Q: What does HSE06 give for Rb2LiRhBr6 (P-3m1)?
A: The calculated smallest direct band-gap energy E_g,dir is 2.89 eV.

Q: What does HSE06 give for Cs2At5Cl (P21/m)?
A: The calculated smallest direct band-gap energy E_g,dir is 2.31 eV.

Q: What does r²SCAN give for SmAgTe2 (P-3m1) (remark: 4f levels left out)?
A: The calculated smallest direct band-gap energy E_g,dir is 1.22 eV.

Task: estimate the HSE06 result for Cs7SbTe (F-43m).
Answer: calculated smallest direct band-gap energy E_g,dir 0.28 eV

Q: What does HSE06 give for SnBiO2Cl (I4mm)?
A: The calculated smallest direct band-gap energy E_g,dir is 2.48 eV.

Task: estimate the HSE06 result for HgBi2F8 (C2/m).
Answer: calculated smallest direct band-gap energy E_g,dir 5.18 eV

Task: estimate the HSE06 result for Ag2KSI (Fmm2).
Answer: calculated smallest direct band-gap energy E_g,dir 2.00 eV

Q: What does HSE06 give for delafossite CuGaO2 (R-3m)?
A: The calculated smallest direct band-gap energy E_g,dir is 3.83 eV.
Measurements on CuGaO2 (Pna21) find a band gap of 1.47 eV (powder, diffuse reflectance absorption edge).

Q: What does HSE06 give for CuAgGeTe3 (Cc)?
A: The calculated smallest direct band-gap energy E_g,dir is 0.29 eV.

Task: estimate the HSE06 result for Cs2PdBiAs (P21/m).
Answer: calculated smallest direct band-gap energy E_g,dir 1.55 eV

Q: What does HSE06 give for BeVO6As (Fdd2)?
A: The calculated smallest direct band-gap energy E_g,dir is 4.84 eV.

Q: What does HSE06 give for ThCuCsTe3 (Cmcm)?
A: The calculated smallest direct band-gap energy E_g,dir is 1.81 eV.

Task: estimate the r2SCAN+rVV10 result for BiIrZr (F-43m).
Answer: calculated smallest direct band-gap energy E_g,dir 0.63 eV

Task: estimate the HSE06 result for NbIBr2Cl (P-1).
Answer: calculated smallest direct band-gap energy E_g,dir 1.71 eV

Q: What does r2SCAN+U give for Al2Ni3F15 (Cm)?
A: The calculated smallest direct band-gap energy E_g,dir is 0.75 eV.

Q: What does r2SCAN+U give for NbFeCa2O6 (R3)?
A: The calculated smallest direct band-gap energy E_g,dir is 2.87 eV.

Task: estimate the r2SCAN+U result for FeKOF2 (Imma).
Answer: calculated smallest direct band-gap energy E_g,dir 2.88 eV

Q: What does r2SCANh give for NbHf2InO8 (P1)?
A: The calculated smallest direct band-gap energy E_g,dir is 4.68 eV.

Task: estimate the r2SCANh result for LaLiOSe (P4/nmm).
Answer: calculated smallest direct band-gap energy E_g,dir 3.88 eV, theoretical density 5.27 g/cm^3 and energy above the convex hull of competing phases -35 meV/atom

Task: estimate the r²SCAN result for Lu2TcO5 (C2/m).
Answer: calculated smallest direct band-gap energy E_g,dir 1.96 eV

Task: estimate the r2SCANh result for Zn4NaAsP2 (R-3m).
Answer: calculated smallest direct band-gap energy E_g,dir 1.67 eV, theoretical density 4.58 g/cm^3 and energy above the convex hull of competing phases -6 meV/atom

Q: What does HSE06 give for TlLa2Cl7 (R3)?
A: The calculated smallest direct band-gap energy E_g,dir is 5.85 eV and the theoretical density is 3.51 g/cm^3.

Task: estimate the HSEsol result for PdCa2N2 (Immm).
Answer: calculated smallest direct band-gap energy E_g,dir 2.60 eV and theoretical density 5.05 g/cm^3

Task: estimate the r²SCAN result for Ta2CaO6 (P4/mmm).
Answer: calculated smallest direct band-gap energy E_g,dir 3.28 eV